Simulation summary

* ordered MgTe0.25Se0.75 [P-43m], V_{Mg}^0 defect, 32-atom cell: SCAN calculated widest gap near the Fermi level 2.133 eV, calculated gap between filled and empty levels 0.000 eV
* Ni4As3Bi(100) surface [Imm2], 3.7 Å film: r²SCAN (remark: doubtful: it includes the strain energy of another functional's geometry) surface energy 0.50 J/m2
* SiGeN2O [P21]: DFT-LDA shortest distance between two atoms 1.620 Å
* ordered W0.5Mo0.5Si2(110) surface [Imma], 5.9 Å film: r2SCAN+SOC work function 4.93 eV
* Hf2ZrS6 [P-3m1], Cl substituting for S (site 2 of 3), 1 in 24: PBE+D3(BJ) lattice constant a 3.601 Å, lattice constant c 17.30 Å, mean distance from the doped site to its 3 nearest neighbours 2.646 Å, change in volume per atom -0.154 %
* CaZrNP(11-20) surface [R3m], 7.1 Å film: BLYP (remark: doubtful: it includes the strain energy of another functional's geometry) surface energy 0.67 J/m2
* ordered In0.2Ga0.8Sb [Cm], Ga_{Sb}^0 defect (site 5 of 5), 30-atom cell: PBEsol+D3(BJ) calculated gap between filled and empty levels 0.000 eV
* ZrS2 [P-3m1], two-dimensional structure, 3 layers: r²SCAN calculated smallest direct gap 1.952 eV
* A15 Cr3Si, substitutional vanadium on the Cr site, 1 in 24: GGA-PBE density of states within about 0.4 eV of the Fermi level 0.667 states/eV per atom
* vacancy-ordered double perovskite Rb2SnCl6: GW (G0W0@PBE) calculated band gap 5.01 eV; vs experiment: optical gap 4.42 eV (powder, diffuse reflectance)
* cubic Laves phase MgZn2, V_{Mg}^0 defect, 24-atom cell, Mg-rich: r²SCAN (remark: doubtful: it includes the strain energy of another functional's geometry) formation energy 1.04 eV
* HfTiSn2S8 [C2/m], V_{S}^0 defect (next to 2 Sn and 1 Ti), 24-atom cell, from the pure elements: MACE-MPA-0 (machine-learned potential) formation energy 0.94 eV
* In3Ga5As8 [Cm]: MACE-MPA-0 (machine-learned potential) formation energy -0.29 eV/atom
* Ni3Si [Pm-3m]: DFT-LDA (remark: doubtful) density of states within about 0.4 eV of the Fermi level 0.541 states/eV per atom
* NaAgCO3 [P63/mmc]: MACE-MPA-0+D3(BJ) (machine-learned potential) formation energy -1.38 eV/atom
* Mg2SSe [R3m], neutral H interstitial, 32-atom cell, from the pure elements: r²SCAN formation energy 2.12 eV
* Ni3Al4(001) surface [C2/m], 4.6 Å film: WC (remark: doubtful: it includes the strain energy of another functional's geometry) surface energy 1.42 J/m2
* Cr3B4(100) surface [Immm], 7.3 Å film: r2SCAN+rVV10 (remark: doubtful) density of states within about 0.2 eV of the Fermi level 0.695 states/eV per atom
* ZrSnS4 [P2/m], two-dimensional structure, 4 layers: HSE03 calculated smallest direct gap 1.450 eV
* TiCrP [P-62m]: WC+SOC density of states within about 0.4 eV of the Fermi level 0.606 states/eV per atom
* Ti2ZrCN2 [I4/mmm]: GGA-PBEsol volume 10.5 Å³/atom
* ordered Mg0.5Cd0.5 [P3m1]: GGA-PBE lattice constant a 3.228 Å, lattice constant c 14.87 Å
* YBiTe3 [R3m], two-dimensional structure, 2 layers: PBE+D3(BJ) (remark: doubtful) electron affinity 5.80 eV
* Ta2WRu(110) surface [P4/mmm], 6.7 Å film: MACE-MPA-0 (machine-learned potential) surface energy 2.67 J/m2